First-principles data

Measurements on the (110) surface of GaP (F-43m) find an electron affinity of 3.74 eV ((110) face, photoemission ionisation energy less the band gap). When a (110) slab of gallium monophosphide (thickness t = 7.8 Å) is calculated with DFT-PBE, the electron affinity is 4.08 eV.
We ran DFT-PBEsol on the (11-20) surface of Y2PtPdBi2 (R3m) (9.4 Å film) and found that its electron affinity is 3.61 eV.
When a (11-20) slab of InGaSb2 (P3m1, #156) (thickness t = 11.1 Å) is calculated with DFT (LDA), the electron affinity is 3.90 eV.
In experiments on SnO (P4/nmm), the electron affinity is 3.8 eV (printed film about 4 nm thick, UPS). We ran PBEsol+D3(BJ) on a 2D sheet of alpha-tin(II) oxide (P4/nmm, #129) (4 layers thick) and found that its electron affinity is 3.94 eV.
We ran LDA+SOC on a 2D sheet of MoSeTe (P63mc, #186) (1L) (remark: doubtful) and found that its electron affinity is 3.69 eV.
We ran DFT-PBEsol on a (010) slab of hafnium zirconate (P21/c, #14) (thickness t = 4.8 Å) and found that its electron affinity is 3.28 eV.
We ran DFT (LDA) on a (100) slab of LiCuBr2 (Pmn21, #31) (thickness t = 8.0 Å) and found that its electron affinity is 3.03 eV.
When the (010) surface of SiGe (Pmm2) (21.8 Å film, hydrogen-capped) is calculated with HSE06@PBE, the electron affinity is 3.46 eV.
We ran rev-vdW-DF2 on a (001)-oriented slab of silicon(IV) oxide (with a thickness of about 9 Å) and found that its electron affinity is 4.88 eV.
When a 2D sheet of In2SeS (P-3m1, #164) (3 layers thick) is calculated with r2SCAN+D4 (remark: doubtful), the electron affinity is 4.66 eV.
When the (11-20) surface of GaBP2 (R3m) (5.2 Å film) is calculated with optB88-vdW, the electron affinity is 3.90 eV.
We ran DFT-PBEsol on a (110) slab of anatase iridium(IV) oxide (I41/amd, #141) (thickness t = 5.5 Å) and found that its electron affinity is 5.57 eV.
We ran DFT (LDA) on a sheet of SnPtSe4 and found that its electron affinity is 4.86 eV.
We ran DFT (r2SCAN) on the (10-10) surface of Li2HCl (R-3m) (3.8 Å film) and found that its electron affinity is 2.00 eV.
When a (100) slab of CuBiSCl2 (Cmcm, #63) (thickness t = 6.0 Å) is calculated with PBEsol+D3, the electron affinity is 4.55 eV.
We ran DFT-PBE on a 2D sheet of WMo3S8 (Cm, #8) (1L) and found that its electron affinity is 4.21 eV.
When the (100) surface of HfTiO4 (C2/m) (15.0 Å film) is calculated with DFT-PBE, the electron affinity is 4.01 eV.
As measured, ZrO2 (phase not stated) has an electron affinity of 2.07 eV. When the (001) surface of monoclinic ZrO2 (P21/c) (5.3 Å film) is calculated with hybrid DFT (HSE06) (remark: doubtful: a label or description may not fit the structure that was computed), the electron affinity is 2.62 eV.
When a (010) slab of GeSi2N4 (P21/m, #11) (thickness t = 5.9 Å) is calculated with HSE06@PBE, the electron affinity is 4.11 eV.
We ran DFT-PBE on the (001) surface of SnGeO4 (I41/a) (8.0 Å film) and found that its electron affinity is 6.41 eV.
When a 2D sheet of molybdenum(IV) sulfide is calculated with rVV10, the electron affinity is 4.44 eV.
When a sheet of Pt2Pd2Se4TeS3 is calculated with DFT (r2SCAN), the electron affinity is 4.09 eV.
When a (100) slab of CdZn2S2Se (I-4m2, #119) (thickness t = 9.9 Å) is calculated with HSE06@PBE, the electron affinity is 3.77 eV.
We ran DFT (r2SCAN) on a (100) slab of In3Ga2AlP6 (C2, #5) (thickness t = 18.0 Å) and found that its electron affinity is 4.01 eV.